YV0.75Co0.25O3 in Pnma, disordered solid solution / r2SCAN+U / atomic volume 11.2 Å³/atom
Ta0.5Ti0.5B2 in P6/mmm, disordered solid solution / r2SCAN / atomic volume 8.8 Å³/atom
La2MgRh0.25Ti0.75O6 in P2_1/c, disordered solid solution / r2SCAN / atomic volume 12.2 Å³/atom
BiAsTe3 in R-3m, disordered solid solution / r2SCAN+rVV10 / atomic volume 32.3 Å³/atom
MoC0.5P0.5 in P-6m2, disordered solid solution / r2SCAN / atomic volume 12.4 Å³/atom
Ta2.25Mo0.75B2 in P4/mbm, random alloy / r2SCAN / atomic volume 12.2 Å³/atom
Cd0.643Mg0.357SiAs2 in I-42d, disordered solid solution / r2SCAN / atomic volume 23.7 Å³/atom
(Y0.125Ca0.875)2Ru2O7 in Fd-3m, disordered solid solution / r2SCAN / atomic volume 12.0 Å³/atom
K2NiF4-type O4SnSr2 in I4/mmm / r2SCAN / atomic volume 14.8 Å³/atom
Sr0.5Ba0.5Bi2Ta2O9 in I4/mmm, disordered solid solution / r2SCAN (remark: The cell didn't keep the structure that is given, since the atoms of one kind of site moved 0.47 Å together, so its values are those of a distorted form) / atomic volume 14.0 Å³/atom
BNi6Si2 in P-62m / r2SCAN / atomic volume 10.0 Å³/atom; vs observed: volume 10.38 Å³/atom (diffraction)
MnAl0.5Mg0.5Ge in P4/nmm, disordered solid solution / r2SCAN / atomic volume 16.6 Å³/atom
NbO8Ti3 in P2/m / r2SCAN+U / atomic volume 10.8 Å³/atom
Ru0.5Co0.5Si in P213, random alloy / r2SCAN (remark: Its Co was calculated without spin, though such an ion may have a moment. In our three tests the state with spin was the lower, so these values may be a wrong state's) / atomic volume 11.9 Å³/atom
Pt0.25Pd0.75Ge in Pnma, disordered solid solution / r2SCAN / atomic volume 16.2 Å³/atom
TiCu0.75Ir0.25Si in Pnma, disordered solid solution / r2SCAN / atomic volume 13.8 Å³/atom